According to r2SCAN+rVV10, for one domain at 0 K, NaBa3Cl7 in P63 has a magnitude of the longitudinal piezoelectric coefficient d33 along c of 8.2 pC/N. At the r2SCAN+rVV10 level, potassium trichloride in Pnma shows a volume of 26.4 Å^3/atom. At the a calculation of effective masses (r2SCAN on HSE06's structure, without spin-orbit coupling) level, scheelite-type YAsO4 in I41/a shows an energy separation between the VBM and the opposite-spin valence band edge of 0.00 eV. According to r2SCAN, AgScS2 in Pnma has a formation energy from the elements of -1.41 eV per atom. At the r2SCAN level, rock-salt thorium monosulphide shows an electrical resistivity due to phonon scattering at room temperature in the direction of highest conductivity, calculated with r²SCAN of 11.41 μΩ-cm. According to r2SCANh, CrPS in Pmn21 has an electronic band gap (r2SCANh hybrid meta-GGA) of 1.25 eV and a minimum direct gap minus fundamental gap from r2SCANh of 0.21 eV. According to r2SCAN, PdHg2 in P4/mmm has a photon-energy span of the hyperbolic band of 0.00 eV, a chroma of 7, a lightness index L* of 81, a redness (a*) of -1, a yellowness (b*) of 7 and a lowest of the three principal plasma energies of 5.52 eV. Experimentally, TeO2 (P41212) has a volume of 14.70 Å³/atom (diffraction). At the PBE level, tellurium(IV) oxide in Pbcn shows a volume of 17.2 Å^3/atom. According to r2SCAN+rVV10, Mo2SBr2 in Cmcm has a total magnetic moment per atom of 0.00 μB per atom. According to G0W0@r2SCAN, Cs2ZnGeCl6 in R3m has a lowest direct r2SCAN+G0W0 bandgap of 6.67 eV and a minimum direct gap minus fundamental gap from G0W0 on top of r2SCAN of 0.00 eV. At the HSE06 level, BiCd2O2(AsO4) in Cmc21 shows a calculated E_gap of 3.85 eV. At the HSE06+D3 level, delafossite AgScO2 in R-3m shows a formation energy from the elements of -2.41 eV per atom. At the r2SCAN level, La3ZrSb2 in P-4m2 shows a formation energy from the elements of -0.90 eV per atom. According to r2SCAN+rVV10, BaAu2GeSe4 in I222 has an electron effective mass m* of 0.47 m₀. At the full matrix elements in PBEsol, on HSE06's bands level, KNbSe2 in P63/mmc shows a μe from full e–ph matrix elements of 45 cm2/V·s. At the r2SCAN+rVV10 level, La3P2 in Immm shows a formation energy from the elements of -1.40 eV per atom.